Calculated properties

MgSn2HgSe4 (space group P2/m, #10) by r²SCAN -> average DOS within approximately ±0.2 eV of the Fermi level 0.209 states/eV per atom
NaAuZn2Sn (space group I4mm, #107), on the lattice of SrAuZn2Sn by LDA -> average DOS within approximately ±0.2 eV of the Fermi level 0.392 states/eV per atom
CaMgBi (space group I4/mmm, #139) by HSE12+SOC -> average DOS within approximately ±0.2 eV of the Fermi level 0.157 states/eV per atom
Pt5Au (space group P-62m, #189), on the lattice of Pt5Cu by WC -> average DOS within approximately ±0.2 eV of the Fermi level 1.597 states/eV per atom
LaAuIn2Si (space group Imm2, #44) by HSE06 -> average DOS within approximately ±0.2 eV of the Fermi level 0.248 states/eV per atom
CaScAs (space group P4/nmm, #129) by r²SCAN -> average DOS within approximately ±0.2 eV of the Fermi level 0.661 states/eV per atom, polarization-averaged intraband plasma energy 1.677 eV, ab-plane unscreened plasma frequency 1.632 eV, unscreened plasma frequency along c 1.766 eV, directionally averaged resistivity–mean free path product 40.00 10⁻¹⁶ Ω m², bulk resistivity × MFP, basal plane 37.11 10⁻¹⁶ Ω m²
MAX-phase Mo2GaC by PBEsol -> average DOS within approximately ±0.2 eV of the Fermi level 0.557 states/eV per atom
Ti3MoCN (space group Imm2, #44) by r²SCAN -> average DOS within approximately ±0.2 eV of the Fermi level 0.452 states/eV per atom, polarization-averaged intraband plasma energy 3.312 eV, directionally averaged resistivity–mean free path product 16.44 10⁻¹⁶ Ω m²
LuTe (space group P-6m2, #187) by PBEsol -> average DOS within approximately ±0.2 eV of the Fermi level 0.988 states/eV per atom, average Fermi velocity 3.795 10⁵ m/s, VRH shear modulus G 42.95 GPa, VRH-averaged elastic modulus E 106.9 GPa, elastic constant C11 101.9 GPa, elastic constant C12 43.53 GPa
Ta2Si (space group I4/mcm, #140) by r2SCAN+rVV10 -> average DOS within approximately ±0.2 eV of the Fermi level 0.498 states/eV per atom
SrMnGe (space group P4/nmm, #129), +1% uniaxial strain along [001] by PBEsol -> average DOS within approximately ±0.2 eV of the Fermi level 0.671 states/eV per atom, spin polarisation of the electronic states near the Fermi level -32.28 %, maximum local spin moment 2.296 Bohr magnetons, energy relative to the unstrained structure 0.237 meV/atom, uniaxial stress (tension positive) 0.286 GPa; vs measured: unstrained SrMnGe (P4/nmm): ordered moment 3.29 μB (powder, for Mn, neutron diffraction)
Au2HgGeTe4 (space group I-42m, #121) by vdW-DF -> average DOS within approximately ±0.2 eV of the Fermi level 0.249 states/eV per atom
CuAl3 (space group P-3m1, #164) by vdW-DF-cx -> average DOS within approximately ±0.2 eV of the Fermi level 0.306 states/eV per atom, average Fermi velocity 10.92 10⁵ m/s
Zr2TiPtSi4 (space group Pm, #6), on the lattice of Zr2TiNiSi4 by AM05 (remark: doubtful: the average over energy may be far from the value at the Fermi level itself, and can even change the other way) -> average DOS within approximately ±0.2 eV of the Fermi level 0.423 states/eV per atom
NbCoNiAl (space group F-43m, #216), at 4.5 GPa by optB86b-vdW -> average DOS within approximately ±0.2 eV of the Fermi level 1.016 states/eV per atom, average Fermi velocity 2.079 10⁵ m/s, spin polarisation of the electronic states near the Fermi level -19.60 %, maximum local spin moment 0.445 Bohr magnetons
TaW3Mo4 (space group Pmmm, #47) by r²SCAN (remark: doubtful) -> average DOS within approximately ±0.2 eV of the Fermi level 0.476 states/eV per atom
ZnCuGaAl (space group Cmme) by optB88-vdW -> average DOS within approximately ±0.2 eV of the Fermi level 0.336 states/eV per atom
CuIr3 (space group Cmmm, #65), -2.4% uniaxial strain along [100] by LDA+SOC -> average DOS within approximately ±0.2 eV of the Fermi level 1.330 states/eV per atom, average Fermi velocity 3.142 10⁵ m/s
TiBC (space group P6_3/mmc, #194) by PBEsol -> average DOS within approximately ±0.2 eV of the Fermi level 0.516 states/eV per atom, VRH shear modulus G 188.5 GPa, VRH-averaged elastic modulus E 461.9 GPa, elastic constant C11 667.6 GPa, elastic constant C12 141.7 GPa, elastic constant C13 176.7 GPa
LuZrTi2P2 (space group I4mm, #107) by PBEsol -> average DOS within approximately ±0.2 eV of the Fermi level 0.721 states/eV per atom
Ga4AlAs2Bi3 (space group Imm2, #44) by r2SCAN+SOC -> average DOS within approximately ±0.2 eV of the Fermi level 0.033 states/eV per atom
Ba2Ir2AgRhB4 (space group C222, #21) by r²SCAN -> average DOS within approximately ±0.2 eV of the Fermi level 0.378 states/eV per atom
Nb3As (space group Pm-3n, #223) by r²SCAN -> average DOS within approximately ±0.2 eV of the Fermi level 0.507 states/eV per atom
TaNiSi (space group F-43m, #216), -2% biaxial strain in the (001) plane by r²SCAN -> average DOS within approximately ±0.2 eV of the Fermi level 0.678 states/eV per atom, average Fermi velocity 4.046 10⁵ m/s, polarization-averaged intraband plasma energy 4.779 eV, ab-plane unscreened plasma frequency 4.899 eV, unscreened plasma frequency along c 4.530 eV, directionally averaged resistivity–mean free path product 9.471 10⁻¹⁶ Ω m²